Calculated properties

Formula & Space group & Theory & V/N [Å³/atom] & lab value \\
\hline
Tc7N & R-3 & DFT-r2SCAN & 13 & - \\
Ta$_{2}$HfTeO$_{10}$ & No. 119 & DFT-HSE06 & 14 & - \\
Cd$_{3}$Sb$_{2}$O$_{8}$ & No. 2 & DFT-r2SCAN & 13 & - \\
GaV$_{3}$C$_{2}$ & No. 194 & DFT-r2SCAN & 11 & - \\
Nb$_{4}$TiSc$_{3}$N & No. 123 & DFT-r2SCAN & 18 & - \\
CuBaKO$_{3}$ & No. 61 & r2SCAN+U & 18 & - \\
SbAs$_{9}$Cl$_{26}$ & No. 1 & rev-vdW-DF2 & 28 & - \\
UCaF$_{6}$ & No. 157 & r2SCAN+U & 13 & - \\
SnRb$_{2}$Cl$_{2}$F$_{2}$ & No. 62 & r2SCAN+rVV10 & 26 & - \\
TiHfN$_{2}$ & No. 194 & DFT-r2SCAN & 11 & - \\
AlInO$_{3}$ & No. 194 & r2SCAN+rVV10 & 11 & - \\
HfCrSbO$_{6}$ & No. 14 & r2SCAN+U & 11 & - \\
Nb$_{6}$HgS$_{8}$ & No. 147 & DFT-r2SCAN & 18 & - \\
BaYbMg3F10 & P21/c & DFT-r2SCAN & 12 & - \\
2H-molybdenum diselenide & - & r2SCAN+D4 & 21 & - \\
MnNaSe$_{2}$ & No. 166 & DFT-r2SCAN & 21 & - \\
Ga$_{2}$CdAg$_{3}$ & No. 189 & DFT-r2SCAN & 18 & - \\
RhKTe$_{2}$ & No. 166 & r2SCAN+rVV10 & 28 & - \\
TaBi$_{2}$NaO$_{6}$ & No. 205 & DFT-r2SCAN & 16 & - \\
BiBa$_{4}$NSe & No. 107 & DFT-HSE06 & 36 & - \\
MnNiZn & Cmcm & DFT-r2SCAN & 12 & - \\
GaSCl & P213 & DFT-r2SCAN & 26 & - \\
Zn2InSbO6 & R3 & DFT-HSE06 & 11 & - \\
niobium dioxide (NbO$_{2}$) & No. 12 & r2SCAN+rVV10 & 12 & NbO2 (I41/a): volume = 11.59 Å³/atom (diffraction) \\
PtHgZn & I4mm & r2SCAN+rVV10 & 17 & - \\
Al$_{3}$V$_{8}$B$_{11}$O$_{33}$ & No. 155 & DFT-r2SCAN & 9 & - \\
HfVO4 & C2/m & r2SCAN+U & 13 & - \\
KCsAs & No. 194 & r2SCAN+rVV10 & 37 & - \\
platinum dioxide (PtO$_{2}$) & No. 166 & r2SCAN+D4 & 12 & - \\
NiSr$_{2}$H$_{6}$ & No. 64 & DFT-r2SCAN & 11 & - \\
Mo$_{2}$ScO$_{6}$ & No. 4 & r2SCAN+U & 12 & - \\
BiAlNaSb$_{3}$ & No. 62 & r2SCAN+rVV10 & 31 & - \\